First-principles data

Crystal, Symmetry, Case, Method, Remark, Result, lab value
CaCdS4Zn2, Amm2, uniaxially strained by +1.5% along [100], HSE06, -, computed smallest valence-to-conduction band gap at the same k-point 2.787 eV, -
S2Se4Zr3, R3, at 1 gigapascals, HSE06+D3, -, computed smallest valence-to-conduction band gap at the same k-point 1.836 eV, -
HgSe4Zn3, Amm2, -, LAK, -, computed smallest valence-to-conduction band gap at the same k-point 1.231 eV, -
ZnInNO, Pmc21, -, B3PW91, -, computed smallest valence-to-conduction band gap at the same k-point 1.646 eV, -
CaZrHf2O7, C2, +1% biaxial strain in the (001) plane, HSE06, -, computed smallest valence-to-conduction band gap at the same k-point 6.261 eV; strain energy 1.911 meV per atom; half-trace of the in-plane stress tensor (compression negative) 1.958 GPa, -
kesterite-type Cu2S4SnZn, -, uniaxially strained by -3% along [001], HSE06, -, computed smallest valence-to-conduction band gap at the same k-point 1.270 eV, -
Al3InTe4, P63mc, -, HSE06+D3(BJ), -, computed smallest valence-to-conduction band gap at the same k-point 2.068 eV; hole effective mass (harmonic mean over directions) 0.305 mₑ; Hill shear modulus 19.36 GPa; modulus of elasticity (Hill average) 47.94 GPa; elastic stiffness coefficient c11 75.64 GPa; elastic stiffness coefficient c12 21.85 GPa, -
KNaTiF6, P312, +3% biaxial strain in the (10-10) plane, PBEsol, -, computed smallest valence-to-conduction band gap at the same k-point 5.151 eV, -
MgN4SrTi2, P4mm, -, WC, -, computed smallest valence-to-conduction band gap at the same k-point 0.796 eV, -
MgZn3O4, Cmmm, -3.6% uniaxial strain along [100], RS-DDH, -, computed smallest valence-to-conduction band gap at the same k-point 3.577 eV, "Mg0.25Zn0.75O (alloy, wurtzite, P63mc): band gap 3.8 eV (film, 300 K, optical absorption)"
CsCuSi2, P42/mmc, -, HSE06, -, computed smallest valence-to-conduction band gap at the same k-point 1.342 eV, -
AsCaMgPSr, Cmc21, -, HSE06, -, computed smallest valence-to-conduction band gap at the same k-point 2.034 eV, -
Cd6S5Te, P3m1, -, MS2, doubtful: the gap is so narrow that the bands may be crossed or inverted, computed smallest valence-to-conduction band gap at the same k-point 0.092 eV, -
Al5N2P3, Imm2, lattice parameters set to Al5N2As3 values, evGW0@r²SCAN, -, computed smallest valence-to-conduction band gap at the same k-point 1.278 eV, -
Zn3CdO2S2, C2, "+3% biaxial strain in the (001) plane, other dimensions held", r²SCAN, -, computed smallest valence-to-conduction band gap at the same k-point 1.189 eV, -
Li2TlAsSe4, I-42m, on the lattice of Li2TlAsS4, PBEsol, -, computed smallest valence-to-conduction band gap at the same k-point 0.626 eV, -